{"formula": "VFe4Co", "sg": "P4/mmm", "xc": "DFT (r2SCAN)", "bulk modulus K [GPa]": 166}
{"formula": "Li2GeO3", "sg": "Cmc21", "xc": "DFT (r2SCAN)", "bulk modulus K [GPa]": 76}
{"formula": "AlGa2AsSe3", "sg": "Cm, #8", "xc": "r2SCAN+rVV10", "bulk modulus K [GPa]": 47}
{"formula": "ZrGd2O5", "sg": "Cmcm, #63", "xc": "DFT (r2SCAN)", "bulk modulus K [GPa]": 145}
{"formula": "SrNi2Ge", "sg": "P63/mmc", "xc": "DFT (r2SCAN)", "bulk modulus K [GPa]": 81}
{"formula": "V2Mn3CoGa2", "sg": "R3m", "xc": "DFT (r2SCAN)", "bulk modulus K [GPa]": 113}
{"formula": "IrV2C", "sg": "P6_3/mmc, #194", "xc": "DFT (r2SCAN)", "bulk modulus K [GPa]": 293}
{"formula": "SnInMn2", "sg": "I4mm, #107", "xc": "DFT (r2SCAN)", "bulk modulus K [GPa]": 64}
{"formula": "orthorhombic perovskite FeTbO3", "xc": "r2SCAN+U", "bulk modulus K [GPa]": 196, "observed": "bulk modulus 181 GPa (orthorhombic perovskite, powder, synchrotron XRD in diamond anvil cell)"}
{"formula": "CrBa3O6", "sg": "Cmc2_1, #36", "xc": "r2SCAN+U", "bulk modulus K [GPa]": 37}
{"formula": "Ca4N2S", "sg": "Cmcm, #63", "xc": "r2SCAN+rVV10", "bulk modulus K [GPa]": 73}
{"formula": "Ba4Si3Br2", "sg": "P2_1/c, #14", "xc": "r2SCAN+rVV10", "bulk modulus K [GPa]": 34}